## Ti3MoN2 [Imm2]
SevenNet-l3i5 (machine-learned potential) results
formation energy from the elements: -1.11 eV atom⁻¹

## L12-ordered PtFe3
r2SCAN results
density of states within about 0.2 eV of the Fermi energy: 0.937 states/eV per atom
spin polarization P close to the Fermi level: -69.91 %
maximum spin magnetic moment on a single atom: 2.975 Bohr magnetons
lab value: ordered moment = 2.7 μB (for Fe)

## zincblende InAs [F-43m]
PET-OMAD-S (machine-learned potential) results
bulk modulus: 54 GPa
lab value: bulk modulus = 58 GPa (300 K)

## AlGaInN3 [P3m1]
PBE0@PBE results
calculated energy gap: 2.46 eV

## ordered Hf0.5Zr0.5O2 [P21/m], neutral Hf-on-Zr antisite, supercell size: 24 atoms, reference: pure elements
PBEsol results
E_f: -0.07 eV

## Hg2MgTe3 [I-4m2], (100) slab, d_slab = 9.2 Å
HSE06@PBE results
calculated energy gap: 1.66 eV

## AlN, neutral N-on-Al antisite in a sheet, 32-atom cell
HSE06+D3(BJ) results
remark: doubtful: the k-mesh, or the interpolation on it, may be too coarse
calculated largest spacing between adjacent energy levels near the Fermi level: 1.853 eV
calculated energy gap between occupied and unoccupied states: 0.464 eV
net spin magnetic moment per cell: 2 Bohr magnetons
maximum spin magnetic moment on a single atom: 0.478 Bohr magnetons

## NbTaN [P31m]
r2SCAN results
a: 5.301 Å
c: 4.955 Å